Simulation summary

- Sr₄PbTe₃Se₂ (Cm): r2SCAN+SOC (remark: doubtful: it includes the strain energy of another functional's geometry) energy of formation -1.8 eV/atom
- ordered Ir₃Si₀.₅Ge₀.₅ (I-42m), uniaxially strained by +2.25% along [001], zero transverse strain: PET-MAD-S 1.6 (machine-learned potential) lowest optical phonon at the zone centre (negative if imaginary) 37.71 cm⁻¹
- β-TeO₃: r2SCAN+D3(BJ) (remark: without LO-TO splitting) top optical phonon 853 cm-1
- MgTaCo₂ (P4/mmm), biaxial ε∥ = +1.6%, (001) plane: HSE06 hybrid DFT (remark: doubtful) lowest optical phonon at the zone centre (negative if imaginary) 160.9 cm⁻¹
- Rb₂Mg₂AsSb (P4mm): DFT (PBEsol) mean electron mass 0.14 m_e
- SrAl2TeSe3 (Aem2): r2SCAN meta-GGA longitudinal speed of sound in a polycrystal 3.644 km/s, transverse speed of sound in a polycrystal 2.102 km/s, elastic Debye temperature 226.6 K
- AuBe (P213): DFT (PBEsol) electron-phonon coupling constant λ 0.627, electrons' mean free path at 300 K 7.662 nm; vs experiment: electron–phonon coupling constant 0.54 (cubic FeSi-type B20, by McMillan's formula, specific heat and McMillan inversion)
- MgZrN₂ (R-3m), biaxial ε∥ = -3%, (0001) plane: PET-OMat-S (machine-learned potential) energy relative to the unstrained cell 32.49 meV/atom, mean in-plane stress, positive in tension -15.56 GPa
- CsPdBr₃ (C2/m): SevenNet-0 (machine-learned potential) (remark: doubtful: it relaxed to a cell whose proportions differ from the given one's by over 8%) volume 40 Å³/atom
- LiLuC2O6 (R-3): r2SCAN+D3(BJ)-ATM static permittivity 11
- B2NP (P-4m2), at 8 GPa: HSE06 hybrid DFT change in volume -3.084 %
- Cu2AlGaSTe3 (P1): DFT-LDA volume 24 Å³/atom